Simulation summary

- Hg2RhTaO6 in C2/m: r2SCAN meta-GGA formation energy -1.40 eV/atom
- orthorhombic CeFe2C2 in Fddd, #70: r2SCAN meta-GGA formation energy -0.10 eV/atom
- tetragonal Mn16Ge9 in I4/mmm, #139: r2SCAN meta-GGA formation energy -0.08 eV/atom
- monoclinic copper monoselenide in C2/c, #15: HSE06 hybrid DFT formation energy -0.11 eV/atom [lab value: CuSe (P63/mmc): formation enthalpy -39.5 kJ/mol, or -0.2047 eV/atom (powder, 298.15 K, calorimetry)]
- ilmenite-type LiTaO3 in R-3: r2SCAN meta-GGA formation energy -2.89 eV/atom [lab value: LiTaO3 (hexagonal, R3c): formation enthalpy -1419.2 kJ/mol (298 K)]
- orthorhombic GdAlB4 in Cmmm, #65: r2SCAN meta-GGA formation energy -0.51 eV/atom
- triclinic H4POBr in P1, #1: HSE06+D3 formation energy -0.50 eV/atom
- K2Sr(O2)2 in P-4m2: r2SCAN meta-GGA formation energy -1.37 eV/atom
- CeNH in F-43m: DFT (PBEsol) formation energy -1.08 eV/atom
- double perovskite Cs2NaScF6: HSE06 hybrid DFT formation energy -3.45 eV/atom
- orthorhombic ThMnP in Pnma, #62: r2SCAN meta-GGA formation energy -0.86 eV/atom
- tetragonal Li3FeS4 in I-42m, #121: DFT (PBE) formation energy -0.72 eV/atom
- phase II of silver hexacyanocobaltate(III): r2SCAN meta-GGA formation energy 0.38 eV/atom
- monoclinic Gd8O8Br3 in C2/m, #12: r2SCAN+rVV10 formation energy -3.13 eV/atom
- cubic Mn2CuAu3Al2 in Pn-3m, #224: DFT (PBE) formation energy -0.18 eV/atom
- YAgGa in C2/m: r2SCAN meta-GGA formation energy -0.54 eV/atom
- cubic MgCu4Sn in F-43m, #216: r2SCAN meta-GGA formation energy -0.12 eV/atom
- monoclinic Tl3VO6 in Cm, #8: r2SCAN+rVV10 formation energy -1.29 eV/atom
- monoclinic Be2BP2 in P2/m, #10: r2SCAN meta-GGA formation energy -0.03 eV/atom
- CsAgCrF6 in Imma: r2SCAN+rVV10 formation energy -2.59 eV/atom
- cubic Cs2SiH6 in Fm-3m, #225: r2SCAN meta-GGA formation energy -0.28 eV/atom
- orthorhombic MgH2F4 in Fdd2, #43: r2SCAN+rVV10 formation energy -2.60 eV/atom
- RbAgAlF6 in Imma: r2SCAN meta-GGA formation energy -2.88 eV/atom
- orthorhombic PdPt2RhO6 in Cmmm, #65: r2SCAN meta-GGA formation energy -0.58 eV/atom
- Sr2BiVO6 in Cmc21: r2SCAN meta-GGA formation energy -2.68 eV/atom
- rhombohedral manganese(IV) oxide in R-3m, #166: DFT (PBE) formation energy -1.64 eV/atom [lab value: MnO2 (phase not stated): formation enthalpy -520 kJ/mol (298 K)]
- monoclinic SrBiCuOSe2 in P2_1/m, #11: r2SCAN+rVV10 formation energy -1.33 eV/atom
- tetragonal NaRh4As2Te in P4/mmm, #123: r2SCAN meta-GGA formation energy -0.46 eV/atom
- tetragonal KNi2Te2 in I4/mmm, #139: DFT-LDA formation energy -0.41 eV/atom
- hexagonal K3Cu2AuTe3 in P6_3/mmc, #194: DFT (PBE) formation energy -0.61 eV/atom
- LaMgBeH7 in Cm: r2SCANh formation energy -0.36 eV/atom
- trigonal CaMgP2Se6 in P-31c, #163: HSEsol formation energy -0.86 eV/atom